GFN1-xTB (tight binding) run on 1T-PtS2, +3% (10-10) biaxial strain finished: atomic volume = 18 Å³ per atom; vs experiment: unstrained PtS2 (P-3m1): volume = 18.26 Å³/atom (diffraction)
PET-OMat-S (machine-learned potential) run on RbGeBi (P63mc) finished: atomic volume = 38 Å³ per atom
rigid-ion Morse (force field) run on Sr2MnO3 (C2/c), +1% biaxial strain in the (001) plane (remark: not the ground state) finished: atomic volume = 16 Å³ per atom
r²SCAN+rVV10 run on CH8N4O4S (P-1), at 0.5 GPa finished: atomic volume = 8 Å³ per atom
SevenNet-0 (machine-learned potential) run on NpNi2Si2 (I4/mmm), +1.5% biaxial strain in the (110) plane finished: atomic volume = 15 Å³ per atom
DFT-HSE06 run on BaLuP2O8 (P-3m1) finished: atomic volume = 16 Å³ per atom
DFT-PBEsol run on Ni3CoPt4 (C2/m) finished: atomic volume = 13 Å³ per atom
SevenNet-0 (machine-learned potential) run on VPt3 (Pmmn) finished: atomic volume = 15 Å³ per atom; vs experiment: VPt3 (Pm-3m): volume = 14.59 Å³/atom (diffraction)